With DFT (r2SCAN), we obtain for cubic InNbO<sub>4</sub> (#216) a formation enthalpy of -2.30 eV/atom.

With DFT (r2SCAN), we obtain for rock salt MgSe (under an applied pressure of 3 GPa) an isotropic average of the lattice thermal conductivity tensor at 300 K of 16.68 W m⁻¹ K⁻¹ and a direction-averaged lattice contribution to the thermal conductivity at 300 K with every element isotopically pure of 17.36 W m⁻¹ K⁻¹.

With TM, we obtain for monoclinic As<sub>3</sub>HfLaZn (#11) a DOS within ~0.4 eV of E<sub>F</sub> of 0.141 states/eV per atom.

With DFT (r2SCAN), we obtain for tetragonal CaCdCu (#129) a ρ(300 K) of 11.0 uOhm cm.

With HISS, we obtain for cubic perovskite FeO<sub>3</sub>Sr (#221) a DOS within ~0.2 eV of E<sub>F</sub> of 0.076 states/eV per atom, a near-E<sub>F</sub> spin polarization of 100 % and a largest atomic spin magnetic moment of 3.752 Bohr magnetons. Experiment gives it an ordered moment of 2.7 μB (perovskite, for Fe, 77 K, helical spin structure).

With PET-OMAD-S (machine-learned potential), we obtain for tetragonal Au<sub>2</sub>InPd (#119) a formation enthalpy of -0.29 eV/atom.

Calculations on orthorhombic GeSi<sub>7</sub> (#35) with hybrid DFT (HSE06) yield a computed energy band gap of 0.76 eV.

With PET-MAD-S 1.6 (machine-learned potential), we obtain for WCo (Pmma) (-0.75% biaxial strain in the (001) plane) a V/N of 12.8 Å^3/atom.

Calculations on triclinic InLu<sub>5</sub>O<sub>12</sub>W (#1) with PET-OMAD-S (machine-learned potential) yield a V/N of 12.8 Å^3/atom.

With DFT (PBEsol), we obtain for Zr4InO2S (P-6m2) a formation enthalpy of -1.75 eV/atom.

Calculations on hexagonal Ta<sub>4</sub>V<sub>3</sub> (#191) with PET-OMAD-S (machine-learned potential) yield a formation enthalpy of -0.02 eV/atom.

Calculations on orthorhombic PtSiZr (#62) with DFT (r2SCAN) yield a shear modulus (VRH average) of 108.9 GPa, an E<sub>Hill</sub> of 275.9 GPa, a VRH Poisson's ratio of 0.266, a v<sub>L</sub> (polycrystal) of 5.669 km/s, a v<sub>t</sub> (polycrystal) of 3.200 km/s and a Debye temperature from elastic wave velocities of 417.5 K.

Calculations on orthorhombic AuSbSr<sub>2</sub> (#38) with DFT (PBEsol) yield a minimum optical phonon frequency ω<sub>min</sub> at the Γ point (imaginary modes negative) of 54.66 cm⁻¹.

Calculations on tetragonal AlCo<sub>2</sub>Ni (#123) (under an applied pressure of 3 GPa) with DFT (r2SCAN) (remark: without LO-TO splitting) yield a top zone-centre optical mode of 364 cm⁻¹.

Calculations on rhombohedral Cd<sub>4</sub>SSe<sub>4</sub>Sn (#160) with DFT (PBEsol) yield a formation enthalpy of -0.49 eV/atom.

Calculations on monoclinic AsGa<sub>2</sub>In<sub>2</sub>P<sub>2</sub>Sb (#3) (-2% (100) biaxial strain) with DFT (r2SCAN) yield an E(ε) − E(0) of 6.660 meV per atom and a mean biaxial stress (tension positive) of -2.132 GPa.

Calculations on cubic C<sub>4</sub>TaV<sub>3</sub> (#221) with hybrid DFT (HSE06) (remark: without LO-TO splitting) yield a top zone-centre optical mode of 791 cm⁻¹.

With hybrid DFT (HSE06), we obtain for AgLaO2 (R-3m) (remark: without LO-TO splitting) a top zone-centre optical mode of 573 cm⁻¹.

Calculations on Ta2MoW3 (Cmmm) with optB88-vdW (remark: doubtful: it includes the strain energy of another functional's geometry) yield a formation enthalpy of -0.06 eV/atom.

Calculations on Sn (Fmmm) with SevenNet-0 (machine-learned potential) yield a V/N of 27.9 Å^3/atom. In the lab, Sn (I41/amd) shows a volume of 27.06 Å³/atom (298 K, diffraction).

With hybrid DFT (HSE06), we obtain for cubic Ni<sub>4</sub>PdSc (#216) a DOS within ~0.4 eV of E<sub>F</sub> of 0.698 states/eV per atom.

With DFT (r2SCAN), we obtain for orthorhombic GaV (#63) (+1.5% (001) biaxial strain) (remark: without LO-TO splitting) a top zone-centre optical mode of 310 cm⁻¹.

Calculations on trigonal Cu<sub>2</sub>Ga<sub>2</sub>MgTi (#164) with PET-OMAD-S (machine-learned potential) yield an incompressibility of 87 GPa.

Calculations on tetragonal AgBa<sub>2</sub>CuS<sub>4</sub> (#123) with DFT (r2SCAN) yield a DOS within ~0.2 eV of E<sub>F</sub> of 0.336 states/eV per atom.

Calculations on Ca2PtO4 (Imma) with PET-MAD-S 1.6 (machine-learned potential) yield a minimum optical phonon frequency ω<sub>min</sub> at the Γ point (imaginary modes negative) of 106.3 cm⁻¹.

With GLLB-SC, we obtain for hexagonal Be<sub>3</sub>N<sub>2</sub> (+2.4% (0001) biaxial strain) a computed lowest direct band-gap energy E<sub>dir</sub> of 7.056 eV. Experimentally, Be3N2 (Ia-3) has a band gap of 3.8 eV (film, ellipsometry).

Calculations on trigonal AsGa<sub>2</sub>InN<sub>2</sub> (#156) (under an applied pressure of 10 GPa) with vdW-DF-cx yield a DOS within ~0.2 eV of E<sub>F</sub> of 0.095 states/eV per atom.

Calculations on tetragonal GaGeNaO<sub>4</sub> (#82) with DFT (PBEsol) yield a computed energy band gap of 3.33 eV.

With HISS, we obtain for monoclinic GeRu<sub>5</sub> (#10) an incompressibility of 307 GPa.

With DFT (PBEsol), we obtain for tetragonal O<sub>6</sub>Sc<sub>2</sub>Sr<sub>3</sub> (#139) a Debye temperature from elastic wave velocities of 458.2 K.

Calculations on trigonal As<sub>2</sub>CaMg<sub>2</sub>O<sub>8</sub> (#147) with DFT (PBEsol) (remark: without LO-TO splitting) yield a top zone-centre optical mode of 985 cm⁻¹.

With PBEsol+SOC, we obtain for tetragonal GeO<sub>4</sub>Ti (#119) (+2.4% (001) biaxial strain) (remark: doubtful) an average electron effective mass of 1.02 mₑ.